Calculations on PbSnTi2O6 (space group #123) (at the lattice parameters of PbSnZr2O6) with GGA-PBEsol (remark: doubtful) yield a hole conductivity effective mass (directional harmonic mean) of 0.481 m_e.

When InBO3 (R-3c) is measured, a = 4.818, c = 15.429 Å (X-ray diffraction at ambient conditions). Calculations on calcite-type indium borate (space group #167) with GGA-PBE yield a lattice parameter along the a axis of 4.896 angstrom, a c of 15.74 angstrom, a mass per unit volume of 5.294 g/cc and an avg. NN distance r_NN of 1.550 angstrom.

Calculations on ordered RuCoZnSi0.5Ge0.5 (space group #115) (under +6.75% shear between [100] and [001]) with GGA-PBEsol (remark: doubtful) yield an average DOS within approximately ±0.2 eV of the Fermi level of 0.389 states/eV per atom.

With GGA-PBE, we obtain for YNbO2Se2 (space group #115) a wavenumber of the lowest-lying optical phonon at the Brillouin zone centre (negative if imaginary) of -103.7 cm^-1.

With PBE+U, we obtain for Mg4TiSnO8 (space group F-43m) a hole conductivity effective mass (directional harmonic mean) of 1.034 m_e.

Calculations on barium titanate (space group #38) with GGA-PBEsol (remark: doubtful: it includes the strain energy of another functional's geometry) yield a ΔE relative to C2221 of -7.16 meV atom⁻¹.

Calculations on ZrS2 (space group Fm-3m) with r²SCAN (remark: doubtful: the gap is so narrow that the bands may be crossed or inverted) yield a computed min. direct gap of 0.219 eV.

With GGA-PBE, we obtain for Sr2LaNbO6 (space group #123) an E_f of -2.72 eV per atom.